Relaxed structures from a DFT study of Pt on C's site in Si2CN4 (Aea2)

They can include metastable forms and reference structures, such as a clean host or a free molecule. Learned potentials proposed many of the starting structures, and made any amorphous part.

A periodic cell (C11N48PtSi24, charge -1, net moment 1 μB), relaxed in HSE06:
84
Lattice="10.9346 0 0 5.4673 -6.963 -7.2743 5.4673 6.963 -7.2743" pbc="T T T"
C 16.401 0.038 -14.331
Pt 10.688 -0.194 -14.022
C 13.695 0.085 -11.916
N 13.575 1.278 -11.942
N 13.828 -1.104 -11.832
C 19.024 -0.058 -11.791
N 18.877 1.14 -11.792
N 19.124 -1.251 -11.713
Si 7.738 -4.035 -9.758
Si 11.428 2.821 -9.755
Si 13.202 -4.156 -9.697
Si 10.479 -2.833 -9.732
Si 15.893 -2.719 -9.709
Si 16.957 2.893 -9.677
Si 8.747 4.222 -9.723
N 10.891 -1.191 -9.55
C 10.915 0.007 -9.612
N 10.933 1.208 -9.635
Si 14.172 4.125 -9.645
N 16.054 -1.061 -9.419
C 16.365 0.094 -9.434
N 16.658 1.255 -9.39
N 17.2 -3.551 -8.979
N 12.948 3.086 -8.976
N 10.252 3.823 -8.964
N 11.699 -3.769 -8.932
N 14.421 -3.211 -8.941
N 8.982 -3.139 -8.944
N 7.522 3.296 -8.941
N 15.698 3.785 -8.896
Si 11.506 -4.129 -7.26
Si 6.122 -3.953 -7.318
Si 14.234 -2.882 -7.266
Si 8.848 -2.72 -7.289
N 12.863 0.887 -7.289
Si 12.969 2.579 -7.321
Si 7.727 2.882 -7.287
Si 10.407 4.19 -7.285
N 5.876 -5.607 -7.211
Si 15.739 3.807 -7.174
N 8.548 -1.076 -7.081
C 13.359 -0.192 -7.138
C 8.409 0.112 -7.121
N 8.292 1.302 -7.117
N 11.022 -5.73 -7.019
N 10.838 5.807 -7.046
N 13.821 -1.279 -6.947
N 13.036 -3.87 -6.51
N 7.592 -3.583 -6.505
N 10.334 -3.106 -6.502
N 15.763 -3.124 -6.535
N 6.203 3.031 -6.522
N 11.564 3.181 -6.529
N 14.301 3.171 -6.495
N 8.877 3.916 -6.528
N 15.49 5.182 -6.177
Si 14.337 4.194 -5.013
Si 7.719 -4.05 -4.86
Si 4.939 -2.803 -4.86
Si 13.15 -4.193 -4.82
Si 10.445 -2.738 -4.818
Si 6.084 2.772 -4.818
Si 11.51 2.902 -4.827
Si 8.758 4.239 -4.843
N 5.223 -1.173 -4.559
N 10.793 -1.106 -4.556
C 5.545 -0.021 -4.56
C 10.935 0.089 -4.562
N 5.878 1.126 -4.503
N 11.071 1.278 -4.519
N 6.192 -3.72 -4.127
N 11.651 -3.721 -4.076
N 3.447 -3.215 -4.101
N 8.931 -3.119 -4.06
N 7.584 3.22 -4.089
N 13.039 3.23 -4.145
N 4.812 3.651 -4.076
N 10.285 3.901 -4.11
N 2.947 -1.098 -2.257
C 8.178 -0.031 -2.166
C 2.758 0.091 -2.243
N 8.073 1.163 -2.2
N 2.58 1.274 -2.194
N 8.26 -1.228 -2.093

A periodic cell (C11N48PtSi24, charge +2), relaxed in DD-RSH-CAM with forces of up to 0.14 eV/Å left:
84
Lattice="10.9346 0 0 5.4673 -6.963 -7.2743 5.4673 6.963 -7.2743" pbc="T T T"
C 16.4 -0.012 -14.339
N 13.443 1.179 -11.969
N 13.872 -1.165 -11.864
N 19.269 -1.22 -11.856
C 13.661 0.007 -11.93
C 19.116 -0.037 -11.895
N 18.962 1.143 -11.891
Si 7.687 -4.22 -9.681
Si 13.136 -4.161 -9.664
Si 10.404 -2.838 -9.668
Si 15.79 -2.781 -9.721
Si 11.469 2.774 -9.669
Si 16.949 2.774 -9.694
Si 8.762 4.048 -9.673
Si 14.188 4.139 -9.668
C 10.916 -0.033 -9.46
N 11.159 1.133 -9.461
N 16.707 1.115 -9.452
N 10.667 -1.199 -9.418
N 16.331 -1.241 -9.381
C 16.507 -0.054 -9.445
N 11.631 -3.776 -8.912
N 17.054 -3.835 -8.929
N 8.898 -3.315 -8.904
N 14.348 -3.173 -8.908
N 7.48 3.243 -8.896
N 12.953 3.21 -8.912
N 15.68 3.65 -8.926
N 10.234 3.703 -8.898
N 16.386 -5.012 -8.173
N 16.462 5.673 -7.397
Si 8.774 -2.812 -7.251
Si 15.858 3.988 -7.273
Si 11.473 -4.169 -7.247
Si 14.132 -2.76 -7.244
Si 7.684 2.807 -7.237
Si 13.119 2.832 -7.248
Si 10.404 4.138 -7.239
Si 5.985 -3.77 -7.15
N 8.415 -1.18 -7.123
N 13.709 -1.155 -7.058
C 8.228 -0.002 -7.109
C 13.599 0.03 -7.055
N 8.032 1.171 -7.066
N 10.725 5.779 -7.074
N 11.124 -5.799 -7.025
N 13.484 1.212 -7.008
N 12.979 -3.78 -6.49
N 7.494 -3.673 -6.453
N 10.242 -3.223 -6.484
N 6.173 3.17 -6.467
N 11.632 3.209 -6.473
N 8.893 3.767 -6.49
N 14.367 3.766 -6.487
N 15.663 -2.981 -6.423
Si 13.137 -4.188 -4.834
Si 7.667 -4.134 -4.793
Si 10.41 -2.838 -4.817
Si 6.004 2.815 -4.791
Si 11.452 2.783 -4.827
Si 14.193 4.126 -4.811
Si 8.717 4.155 -4.83
Si 4.921 -2.753 -4.729
N 10.763 -1.202 -4.592
C 10.923 -0.023 -4.619
N 11.093 1.158 -4.585
C 5.464 0.019 -4.497
N 5.647 1.191 -4.541
N 5.27 -1.153 -4.394
N 6.148 -3.77 -4.064
N 11.635 -3.8 -4.073
N 3.422 -3.241 -4.054
N 8.901 -3.202 -4.056
N 12.986 3.111 -4.053
N 7.503 3.211 -4.053
N 4.761 3.756 -4.059
N 10.227 3.753 -4.08
N 3.097 -1.166 -2.302
C 2.695 -0.085 -2.199
C 8.239 -0.006 -2.178
N 8.009 1.162 -2.188
N 8.49 -1.175 -2.122
N 2.122 1.013 -1.97
Pt 0.651 0.178 -0.764

A periodic cell (C11N48PtSi24, charge +2), relaxed in DD-RSH-CAM with forces of up to 0.26 eV/Å left:
84
Lattice="10.9346 0 0 5.4673 -6.963 -7.2743 5.4673 6.963 -7.2743" pbc="T T T"
C 16.4 -0.02 -14.342
N 13.439 1.183 -11.99
N 13.878 -1.159 -11.863
C 13.66 0.011 -11.939
C 19.116 -0.039 -11.893
N 18.963 1.142 -11.891
N 19.266 -1.222 -11.85
Si 7.713 -4.232 -9.698
Si 13.137 -4.168 -9.67
Si 10.41 -2.841 -9.675
Si 15.787 -2.771 -9.725
Si 11.462 2.772 -9.669
Si 16.936 2.768 -9.69
Si 8.75 4.049 -9.668
Si 14.19 4.13 -9.665
C 10.919 -0.038 -9.466
N 11.166 1.126 -9.472
N 16.697 1.101 -9.464
N 16.354 -1.256 -9.36
N 10.669 -1.204 -9.419
C 16.512 -0.065 -9.441
N 11.637 -3.779 -8.912
N 17.062 -3.837 -8.926
N 8.902 -3.313 -8.907
N 14.361 -3.193 -8.898
N 7.471 3.231 -8.898
N 12.943 3.212 -8.915
N 15.667 3.627 -8.92
N 10.223 3.691 -8.897
N 16.502 -4.968 -8.141
Si 8.792 -2.803 -7.257
Si 13.113 2.837 -7.251
Si 15.857 3.997 -7.269
N 16.413 5.663 -7.341
Si 11.474 -4.179 -7.247
Si 14.116 -2.749 -7.243
Si 7.674 2.805 -7.237
Si 10.397 4.131 -7.241
Si 5.994 -3.672 -7.138
N 8.431 -1.176 -7.131
N 13.672 -1.154 -7.082
C 8.243 0.002 -7.113
C 13.571 0.033 -7.07
N 8.047 1.173 -7.068
N 10.721 5.772 -7.077
N 11.128 -5.808 -7.027
N 13.464 1.213 -7.014
N 12.98 -3.786 -6.491
N 7.499 -3.645 -6.454
N 10.25 -3.228 -6.484
N 6.164 3.142 -6.469
N 11.625 3.205 -6.473
N 8.883 3.77 -6.493
N 14.361 3.758 -6.487
N 15.648 -2.943 -6.417
Si 13.133 -4.191 -4.831
Si 7.661 -4.129 -4.795
Si 10.409 -2.842 -4.815
Si 6.004 2.809 -4.794
Si 11.449 2.781 -4.828
Si 14.194 4.127 -4.816
Si 8.715 4.158 -4.834
Si 4.912 -2.747 -4.713
N 10.762 -1.204 -4.595
C 10.921 -0.025 -4.615
N 11.087 1.158 -4.577
C 5.466 0.017 -4.475
N 5.651 1.188 -4.518
N 5.272 -1.155 -4.371
N 6.143 -3.771 -4.065
N 11.63 -3.806 -4.071
N 3.413 -3.242 -4.05
N 8.898 -3.206 -4.057
N 12.983 3.116 -4.06
N 7.504 3.214 -4.055
N 4.763 3.753 -4.064
N 10.226 3.756 -4.078
N 3.098 -1.177 -2.293
C 2.705 -0.088 -2.208
C 8.244 -0.012 -2.183
N 8.029 1.162 -2.186
N 8.48 -1.181 -2.134
N 2.166 1.021 -1.996
Pt 0.628 0.2 -0.787

A periodic cell (C11N48PtSi24, charge -2, net moment 2 μB), relaxed in DD-RSH-CAM with forces of up to 0.27 eV/Å left:
84
Lattice="10.9346 0 0 5.4673 -6.963 -7.2743 5.4673 6.963 -7.2743" pbc="T T T"
C 16.413 0.033 -14.351
Pt 10.577 -0.178 -13.972
N 13.554 1.274 -11.952
N 13.874 -1.088 -11.882
C 13.699 0.092 -11.947
N 18.855 1.155 -11.779
C 19.086 -0.029 -11.693
N 19.268 -1.191 -11.536
Si 7.741 -4.011 -9.753
Si 13.2 -4.154 -9.691
Si 10.479 -2.814 -9.726
Si 15.908 -2.74 -9.694
N 10.956 1.211 -9.674
Si 11.437 2.831 -9.743
Si 16.955 2.885 -9.667
Si 8.748 4.231 -9.711
C 10.924 0.018 -9.623
Si 14.177 4.115 -9.643
N 10.891 -1.171 -9.533
N 16.078 -1.072 -9.457
C 16.396 0.075 -9.467
N 16.698 1.227 -9.429
N 17.208 -3.564 -8.953
N 11.707 -3.746 -8.918
N 14.434 -3.233 -8.93
N 8.995 -3.15 -8.926
N 12.943 3.11 -8.947
N 7.515 3.315 -8.931
N 15.672 3.723 -8.887
N 10.244 3.805 -8.946
N 12.764 0.837 -7.372
Si 11.513 -4.125 -7.253
Si 6.108 -3.988 -7.284
Si 14.237 -2.881 -7.259
Si 8.85 -2.709 -7.282
Si 12.997 2.526 -7.299
Si 7.707 2.902 -7.277
Si 10.423 4.18 -7.277
C 13.294 -0.216 -7.208
Si 15.657 3.75 -7.153
N 11.06 -5.743 -7.054
N 5.901 -5.59 -7.054
N 8.611 -1.048 -7.116
C 8.401 0.123 -7.143
N 8.213 1.295 -7.135
N 10.819 5.812 -7.061
N 13.791 -1.279 -7.017
N 13.029 -3.845 -6.488
N 7.584 -3.528 -6.494
N 10.326 -3.129 -6.488
N 15.76 -3.089 -6.521
N 6.209 3.102 -6.501
N 11.595 3.194 -6.518
N 8.903 3.877 -6.511
N 14.363 2.888 -6.422
N 15.182 5.117 -6.318
Si 14.355 4.217 -5.04
Si 7.71 -4.046 -4.87
Si 4.944 -2.777 -4.851
Si 13.158 -4.192 -4.801
Si 10.445 -2.746 -4.811
Si 6.075 2.802 -4.816
Si 11.52 2.91 -4.822
Si 8.761 4.237 -4.837
N 5.218 -1.139 -4.565
N 10.77 -1.099 -4.593
C 5.542 0.006 -4.576
C 10.955 0.084 -4.598
N 11.134 1.26 -4.562
N 5.88 1.144 -4.533
N 6.206 -3.678 -4.104
N 11.66 -3.697 -4.058
N 3.453 -3.199 -4.088
N 8.94 -3.147 -4.055
N 7.577 3.245 -4.075
N 13.016 3.306 -4.126
N 4.817 3.666 -4.059
N 10.272 3.868 -4.092
N 2.971 -1.08 -2.254
C 2.768 0.102 -2.272
N 2.584 1.277 -2.268
N 8.297 -1.215 -2.178
C 8.186 -0.028 -2.207
N 8.044 1.157 -2.222

A periodic cell (C11N48PtSi24, charge -4), relaxed in DD-RSH-CAM:
84
Lattice="10.9346 0 0 5.4673 -6.963 -7.2743 5.4673 6.963 -7.2743" pbc="T T T"
C 16.399 -0.011 -14.371
Pt 11.488 -0.15 -13.276
C 13.185 -0.007 -12.162
N 13.708 -1.166 -11.882
C 19.071 0.005 -11.801
N 18.875 1.185 -11.833
N 19.202 -1.172 -11.688
N 13.638 1.132 -11.721
Si 7.709 -4.045 -9.767
Si 11.435 2.792 -9.77
Si 13.178 -4.205 -9.721
Si 10.463 -2.855 -9.748
Si 15.886 -2.806 -9.713
Si 16.906 2.852 -9.69
Si 14.162 4.043 -9.741
Si 8.718 4.189 -9.715
N 10.913 -1.221 -9.611
C 10.954 -0.029 -9.614
C 16.376 0.026 -9.48
N 10.974 1.164 -9.548
N 16.629 1.192 -9.455
N 16.152 -1.144 -9.429
N 14.397 -3.266 -8.951
N 8.965 -3.153 -8.953
N 12.917 3.122 -8.955
N 7.481 3.263 -8.952
N 10.212 3.757 -8.964
N 11.68 -3.799 -8.944
N 17.145 -3.704 -8.94
N 15.681 3.771 -8.91
N 9.014 -0.928 -7.358
Si 11.478 -4.159 -7.276
Si 14.209 -2.896 -7.288
Si 8.871 -2.621 -7.311
Si 13.005 2.667 -7.301
Si 7.681 2.869 -7.287
Si 10.376 4.133 -7.29
Si 6.214 -3.906 -7.206
C 13.414 -0.153 -7.172
C 8.557 0.161 -7.243
N 13.048 0.973 -7.221
Si 15.761 3.974 -7.179
N 11.09 -5.793 -7.066
N 13.75 -1.29 -7.082
N 8.135 1.262 -7.105
N 10.795 5.771 -7.11
N 12.995 -3.853 -6.518
N 10.304 -3.18 -6.516
N 7.534 -3.078 -6.457
N 15.701 -3.148 -6.54
N 6.169 3.038 -6.544
N 11.561 3.173 -6.522
N 14.307 3.325 -6.513
N 8.876 3.829 -6.533
N 6.608 -5.278 -6.399
N 4.703 5.299 -6.187
Si 7.495 -4.4 -5.125
Si 14.503 4.382 -5.109
Si 4.915 -2.836 -4.865
Si 6.06 2.763 -4.851
Si 13.111 -4.151 -4.828
Si 10.332 -2.827 -4.821
Si 11.511 2.88 -4.816
Si 8.681 4.269 -4.842
N 5.15 -1.177 -4.614
N 10.715 -1.154 -4.631
C 5.473 -0.034 -4.622
C 10.919 0.026 -4.635
N 5.788 1.111 -4.575
N 11.123 1.203 -4.601
N 6.132 -3.733 -4.111
N 11.62 -3.725 -4.081
N 3.397 -3.19 -4.102
N 8.875 -3.249 -4.101
N 7.564 3.123 -4.104
N 13.004 3.279 -4.127
N 4.809 3.635 -4.079
N 10.233 3.811 -4.104
C 2.765 0.063 -2.267
N 2.607 1.238 -2.285
N 8.301 -1.257 -2.2
N 2.939 -1.126 -2.231
C 8.176 -0.076 -2.208
N 8.038 1.115 -2.172

A periodic cell (C11N48PtSi24), relaxed in r2SCAN with forces of up to 0.14 eV/Å left:
84
Lattice="10.9346 0 0 5.4673 -6.963 -7.2743 5.4673 6.963 -7.2743" pbc="T T T"
C 16.401 -0.001 -14.343
Pt 10.937 -0.002 -13.926
N 19.235 -1.295 -11.959
N 13.569 1.295 -11.961
C 19.106 -0.096 -11.93
C 13.699 0.095 -11.929
N 13.843 -1.1 -11.837
N 18.959 1.099 -11.839
Si 10.449 -2.837 -9.758
Si 11.421 2.836 -9.758
Si 13.167 -4.174 -9.713
Si 7.672 -4.108 -9.682
Si 15.829 -2.767 -9.726
Si 16.975 2.769 -9.725
Si 14.197 4.111 -9.683
Si 8.703 4.176 -9.714
N 10.829 -1.202 -9.575
C 10.936 -0.001 -9.602
N 11.041 1.201 -9.575
C 16.401 0.001 -9.459
N 15.994 -1.127 -9.426
N 16.807 1.13 -9.419
N 11.656 -3.794 -8.964
N 17.137 -3.569 -8.955
N 8.948 -3.176 -8.973
N 12.923 3.177 -8.974
N 15.666 3.573 -8.955
N 10.214 3.793 -8.966
N 14.375 -3.229 -8.942
N 7.493 3.233 -8.942
Si 11.506 -4.168 -7.288
Si 6.05 -3.708 -7.267
Si 14.152 -2.816 -7.289
Si 8.866 -2.734 -7.313
Si 13.003 2.735 -7.314
Si 7.717 2.816 -7.291
Si 15.821 3.705 -7.266
Si 10.363 4.166 -7.289
N 13.473 -1.297 -7.093
N 8.643 -1.089 -7.136
C 13.374 -0.1 -7.145
C 8.497 0.1 -7.148
N 13.226 1.089 -7.145
N 8.4 1.297 -7.107
N 11.052 -5.767 -7.035
N 10.815 5.765 -7.04
N 5.652 -5.279 -6.802
N 5.287 5.275 -6.798
N 13.044 -3.905 -6.538
N 7.563 -3.5 -6.512
N 10.327 -3.167 -6.525
N 15.706 -2.83 -6.53
N 6.163 2.825 -6.53
N 11.543 3.167 -6.525
N 14.307 3.499 -6.512
N 8.826 3.903 -6.538
Si 13.151 -4.234 -4.857
Si 7.683 -4.04 -4.881
Si 14.187 4.04 -4.881
Si 8.717 4.234 -4.857
Si 10.443 -2.816 -4.842
Si 4.887 -2.741 -4.814
Si 6.048 2.741 -4.813
Si 11.427 2.818 -4.841
N 10.856 -1.202 -4.552
C 10.935 0.001 -4.582
N 11.012 1.205 -4.548
C 5.467 0.001 -4.363
N 5.172 -1.163 -4.319
N 5.76 1.165 -4.311
N 11.631 -3.837 -4.119
N 6.152 -3.713 -4.145
N 3.396 -3.221 -4.104
N 8.91 -3.122 -4.095
N 12.96 3.123 -4.095
N 7.539 3.22 -4.105
N 4.783 3.715 -4.146
N 10.238 3.839 -4.12
N 2.862 -1.157 -2.2
C 2.667 0.032 -2.166
C 8.267 -0.03 -2.166
N 8.076 1.16 -2.201
N 8.463 -1.218 -2.077
N 2.467 1.219 -2.078

A periodic cell (C11N48PtSi24, charge -1, net moment 3 μB), relaxed in DD-RSH-CAM with forces of up to 0.14 eV/Å left:
84
Lattice="10.9346 0 0 5.4673 -6.963 -7.2743 5.4673 6.963 -7.2743" pbc="T T T"
C 16.412 0.026 -14.348
Pt 21.275 -0.083 -14.211
N 13.534 1.26 -11.965
N 13.86 -1.101 -11.882
C 13.691 0.078 -11.947
C 19.053 -0.034 -11.779
N 18.871 1.155 -11.814
N 19.191 -1.211 -11.677
Si 13.202 -4.151 -9.688
Si 7.743 -4.037 -9.746
Si 10.48 -2.82 -9.723
Si 15.901 -2.738 -9.698
Si 11.432 2.83 -9.743
Si 16.962 2.874 -9.671
Si 8.741 4.218 -9.704
C 10.926 0.014 -9.608
N 10.977 1.207 -9.644
Si 14.181 4.114 -9.64
N 10.871 -1.175 -9.54
N 16.079 -1.075 -9.454
C 16.388 0.073 -9.465
N 16.681 1.227 -9.427
N 17.207 -3.562 -8.956
N 11.708 -3.748 -8.919
N 8.997 -3.166 -8.927
N 14.434 -3.233 -8.922
N 12.938 3.122 -8.949
N 7.515 3.293 -8.924
N 15.687 3.731 -8.882
N 10.241 3.806 -8.944
Si 11.517 -4.135 -7.255
Si 6.123 -3.925 -7.287
Si 14.235 -2.868 -7.257
Si 8.859 -2.725 -7.281
N 12.874 0.893 -7.317
Si 12.977 2.581 -7.304
Si 7.719 2.869 -7.274
Si 10.406 4.178 -7.271
C 13.363 -0.18 -7.174
Si 15.72 3.76 -7.163
N 5.862 -5.562 -7.064
N 8.603 -1.073 -7.109
C 8.405 0.098 -7.137
N 8.229 1.272 -7.129
N 10.803 5.808 -7.059
N 11.083 -5.753 -7.05
N 13.821 -1.263 -7
N 13.033 -3.84 -6.493
N 7.594 -3.551 -6.484
N 10.329 -3.146 -6.486
N 15.757 -3.101 -6.513
N 6.207 3.051 -6.5
N 14.312 3.103 -6.454
N 11.579 3.195 -6.515
N 8.888 3.871 -6.51
N 15.393 5.153 -6.256
Si 14.353 4.214 -5.013
Si 7.715 -4.055 -4.851
Si 13.157 -4.177 -4.807
Si 4.942 -2.785 -4.84
Si 10.445 -2.749 -4.812
Si 6.08 2.783 -4.805
Si 11.522 2.897 -4.819
Si 8.763 4.225 -4.835
N 5.224 -1.153 -4.559
N 10.766 -1.106 -4.587
C 5.539 -0.007 -4.563
C 10.952 0.076 -4.593
N 11.13 1.252 -4.555
N 5.865 1.135 -4.514
N 6.2 -3.696 -4.108
N 11.661 -3.703 -4.059
N 3.454 -3.206 -4.081
N 7.576 3.235 -4.071
N 13.03 3.272 -4.121
N 4.821 3.673 -4.066
N 10.277 3.858 -4.09
N 8.943 -3.152 -4.046
N 2.953 -1.098 -2.244
C 8.198 -0.025 -2.193
C 2.755 0.083 -2.249
N 8.055 1.158 -2.214
N 2.564 1.258 -2.223
N 8.33 -1.211 -2.128

A periodic cell (C11N48PtSi24, charge -1, net moment 1 μB), relaxed in DD-RSH-CAM with forces of up to 0.10 eV/Å left:
84
Lattice="10.9346 0 0 5.4673 -6.963 -7.2743 5.4673 6.963 -7.2743" pbc="T T T"
C 16.407 0.027 -14.349
Pt 10.649 -0.159 -13.989
N 13.531 1.252 -11.955
N 13.866 -1.108 -11.88
C 13.692 0.071 -11.942
C 19.035 -0.035 -11.816
N 18.876 1.155 -11.82
N 19.146 -1.218 -11.74
Si 13.203 -4.15 -9.684
Si 7.738 -4.042 -9.749
Si 10.475 -2.829 -9.717
Si 15.9 -2.732 -9.703
Si 11.429 2.827 -9.743
Si 16.955 2.88 -9.674
Si 8.737 4.216 -9.705
C 10.921 0.01 -9.605
N 10.986 1.201 -9.631
Si 14.181 4.128 -9.643
N 10.85 -1.179 -9.544
N 16.069 -1.068 -9.465
C 16.372 0.081 -9.474
N 16.658 1.236 -9.434
N 17.208 -3.549 -8.96
N 12.936 3.132 -8.961
N 11.708 -3.745 -8.918
N 8.99 -3.172 -8.928
N 14.433 -3.222 -8.927
N 7.51 3.289 -8.924
N 10.236 3.801 -8.947
N 15.691 3.75 -8.882
Si 11.515 -4.134 -7.256
Si 6.113 -3.919 -7.296
Si 14.231 -2.864 -7.261
Si 8.85 -2.74 -7.281
N 12.92 0.923 -7.297
Si 12.97 2.61 -7.315
Si 7.716 2.855 -7.276
Si 10.397 4.18 -7.275
N 5.82 -5.56 -7.163
C 13.384 -0.163 -7.166
Si 15.739 3.797 -7.164
N 11.09 -5.754 -7.05
N 8.582 -1.09 -7.1
C 8.394 0.083 -7.134
N 8.226 1.258 -7.131
N 10.783 5.81 -7.06
N 13.815 -1.258 -7.004
N 13.028 -3.832 -6.494
N 7.587 -3.575 -6.487
N 10.321 -3.151 -6.485
N 15.754 -3.094 -6.516
N 6.2 3.034 -6.504
N 11.569 3.197 -6.516
N 14.29 3.206 -6.486
N 8.883 3.86 -6.511
N 15.506 5.173 -6.188
Si 14.345 4.214 -5.007
Si 7.712 -4.065 -4.85
Si 13.157 -4.175 -4.813
Si 4.942 -2.788 -4.841
Si 10.443 -2.753 -4.813
Si 6.072 2.778 -4.803
Si 11.519 2.893 -4.822
Si 8.759 4.218 -4.836
N 10.759 -1.109 -4.595
C 5.535 -0.011 -4.553
C 10.946 0.073 -4.599
N 11.126 1.249 -4.563
N 5.232 -1.161 -4.546
N 5.846 1.134 -4.508
N 6.193 -3.71 -4.112
N 11.663 -3.703 -4.061
N 3.452 -3.208 -4.082
N 7.568 3.232 -4.071
N 13.032 3.259 -4.126
N 4.81 3.668 -4.062
N 10.274 3.855 -4.093
N 8.94 -3.155 -4.049
N 2.941 -1.102 -2.247
C 8.2 -0.019 -2.19
C 2.74 0.079 -2.246
N 8.052 1.163 -2.211
N 2.548 1.253 -2.216
N 8.327 -1.205 -2.139
